DFT results

Ba₂ZrSnO₆ (#225), under 5 GPa / DFT (PBE) / volume 14 Å³ per atom
greenockite (cadmium sulfide) / GW (G0W0 from PBE) / theoretical smallest direct gap 2.106 eV [experiment: band gap 2.4 eV (295 K)]
Ga3NPAs (P3m1) / TPSS (remark: doubtful: it includes the strain energy of another functional's geometry) / formation energy -0.2 eV per atom
TiCoAgAl (P4mm) / DFT (PBEsol) / lowest optical phonon at the zone centre (negative if imaginary) 105.5 cm⁻¹
Pb₅CdS₄Se₂ (#12) / DFT (PBE) / hole mass (harmonic mean over directions) 0.260 m_e
gamma-TiCu / SevenNet-0 (machine-learned potential) / volume 14 Å³ per atom [experiment: volume 14.22 Å³/atom (diffraction)]
Fe₃Ni₂ (#123), biaxial ε∥ = +1%, (001) plane / DFT (PBEsol) / lattice constant a 2.466 Å / lattice constant c 17.94 Å / density 8.670 g/cm³ / mean distance to the nearest neighbour 2.466 Å / shortest distance from Fe to its first shell of neighbours 2.466 Å / longest distance from Fe to its first shell of neighbours 2.582 Å
Al6NP5 (C222) / mBJ / hole mass (harmonic mean over directions) 0.784 m_e
HfWN₂ (#187) / LAK (remark: doubtful: it includes the strain energy of another functional's geometry) / formation energy -0.8 eV per atom
HgZnSe₂ (#160) / PET-MAD-S 1.6 (machine-learned potential) / volume 26 Å³ per atom
δ2-molybdenum mononitride / RPBE / density of states within about 0.2 eV of the Fermi level 0.467 states/eV per atom / mean Fermi velocity 6.932 10⁵ m/s
MgZnO₂ (#156), under 10 GPa / GW (G0W0 from PBE) / theoretical smallest direct gap 3.684 eV [experiment: MgZnO2 (alloy, P63mc): band gap 4.5 eV (film)]
BaSrZr₂O₆ (#123), +2% (001) biaxial strain, out-of-plane dimension fixed / HSE06@PBE / theoretical smallest direct gap 5.313 eV
CsCrS2 (R-3m) / DFT (PBEsol) / formation energy -0.9 eV per atom
InAl₂GaS₆ (#146) / revPBE (remark: doubtful) / mean electron effective mass 0.17 electron masses
Sr₂ZnMoO₆ (#225), +1% [001] uniaxial strain / DFT-LDA / volume 12 Å³ per atom [experiment: unstrained Sr2ZnMoO6 (I4/m): volume 12.46 Å³/atom (diffraction)]